Q: What does rev-vdW-DF2 give for AuGa6Br6Cl5 [P1, triclinic]?
A: The mass density is 4.08 g/cc.

Task: estimate the r2SCAN meta-GGA result for Lu2Si2O7 [Fd-3m].
Answer: high-frequency dielectric constant 3.82, minimum optical phonon frequency at q = 0 41 1/cm and highest Γ-point phonon frequency including LO–TO splitting 806 1/cm

Task: estimate the DFT (PBEsol) result for the (311) surface of HfAuIn [F-43m] (remark: may be polar).
Answer: surface energy σ 1.75 J/m²

Q: What does r2SCAN+U give for Co7MnAu8O16 [C2/m, monoclinic] (remark: the magnetic order is undecided)?
A: The largest local moment is 3.42 Bohr magnetons, the μ_0M_s is 0.13 T, the magnitude of the spin polarisation P at the Fermi energy is 100 % and the energy change from FM to the most stable non-FM ordering is 2 meV per magnetic atom.

Q: What does r2SCANh give for Sr8AuSn7O24 [P-1, triclinic]?
A: The net magnetization is 0.00 μ_B/atom.

Q: What does r2SCAN meta-GGA give for the (0001) surface of Ac3O4 [P-3m1]?
A: The surface energy σ is 0.66 J/m².

Q: What does r2SCAN meta-GGA give for TaN [P6_3/mmc, hexagonal]?
A: The mass density is 15.15 g/cc, the energy relative to competing phases is 54 meV atom⁻¹, the atomisation energy per atom is 7.68 eV/atom and the density of states at the Fermi energy is 0.07 per eV per atom.
When TaN (hexagonal, P-62m) is measured, the cohesive energy is 7.8 eV per atom (atomization enthalpy at 298 K, thermochemical cycle). When TaN (phase not stated) is measured, the density is 13.7 g/cm³.

Q: What does the study of a defect (r2SCAN+rVV10, against HSE06's band edges) give for H(i) in Ag2MgGeTe4 [I-42m, tetragonal]?
A: The defect formation energy (DFE) with E_F at the center of the band gap, under defect-favoring growth conditions is 1.61 eV.

Q: What does r2SCAN+rVV10 give for rock-salt BaO [Fm-3m]?
A: The elongation of the Wulff shape is 1, the flatness of the minimum-surface-energy crystal shape is 1, the dominant facet family's share of the equilibrium crystal shape (ECS) area is 100 %, the weighted surface energy of the Wulff shape is 0.53 J/m², the 5 nm particle formation energy is -2.728 eV/atom and the sphericity of the equilibrium crystal shape is 0.81.

Task: estimate the r2SCAN meta-GGA result for the (10-10) surface of Hf2In [P63/mmc].
Answer: surface energy σ 1.55 J/m²

Q: What does r2SCAN+rVV10 give for GdO [R-3m, rhombohedral]?
A: The elastic shear modulus is 51 GPa and the modulus of elasticity is 132 GPa.

Task: estimate the r2SCAN+rVV10 result for BaIr2P2 [I4/mmm, tetragonal].
Answer: mean atomic volume 19.7 Å3/atom
As measured, it has a volume of 19.58 Å³/atom (diffraction).

Task: estimate the r2SCAN+rVV10 result for Rb2Ta3Ru8In2Sn5 [P4/mmm, tetragonal].
Answer: net magnetization 0.00 μ_B/atom

Q: What does r2SCAN meta-GGA give for CoNi3Sb4 [Pmma]?
A: The mean atomic volume is 17.0 Å3/atom.

Task: estimate the HSE06 hybrid DFT result for Ag5AlTe4 [P-42m].
Answer: theoretical band gap 0.00 eV

Task: estimate the HSE06 hybrid DFT result for Cr2VBO6 [P-1, triclinic].
Answer: theoretical direct gap E_g^dir 2.90 eV

Q: What does r2SCAN meta-GGA give for the (210) face of Mg2ZnF6 [P4_2/mnm, tetragonal]?
A: The surface energy σ is 0.85 J/m².

Q: What does an optimally tuned hybrid (PBE-based) give for KSnOF3 [Pnma, orthorhombic]?
A: The tuned short-range exact-exchange admixture is 29.7 % and the spatial spread of the Wannier orbital on which the hybrid functional is tuned is 0.90 Å².

Task: estimate the the study of adsorption in HSE06+D4 (starting from r2SCAN's structures) result for the (001) face of Pt4SiAs5Se2 [P2_1, monoclinic].
Answer: energy change on hydrogen adsorption using the HSE06 hybrid functional with Grimme's D4 dispersion -0.66 eV, energy change on sulfur adsorption using the HSE06 hybrid functional with Grimme's D4 dispersion 0.07 eV and HSE06-D4 adsorption energy of H relative to that of S -0.74 eV

Q: What does r2SCAN, with HSE06's ε∞ give for Gd2Zr2O7 pyrochlore?
A: The low-frequency dielectric constant is 39.2.
As measured, it has a static permittivity of 33 (pyrochlore).

Q: What does r2SCAN+U give for CuMoO4 [P42/m]?
A: The largest local moment is 0.68 Bohr magnetons, the μ_0M_s is 0.00 T and the energy change from FM to the most stable non-FM ordering is -7 meV per magnetic atom.

Q: What does r2SCAN+rVV10 give for wurtzite AlP [P63mc]?
A: The formation energy is -0.72 eV/atom.
Measurements on AlP (zincblende, F-43m) find a formation enthalpy of -164.4 kJ/mol (298.15 K).

Q: What does r2SCAN (on a learned potential's structures, which DFT didn't relax again where its forces were small, with any size correction from that potential's own relaxations) give for double perovskite La2MgGeO6 (ion: H, by: interstitial, directions: 3)?
A: The hydrogen interstitial migration energy for three-dimensional diffusion is 0.47 eV.

Q: What does r2SCAN meta-GGA give for SrCa2Al6C6 [P-3m1, trigonal]?
A: The bulk modulus B_0 is 129 GPa.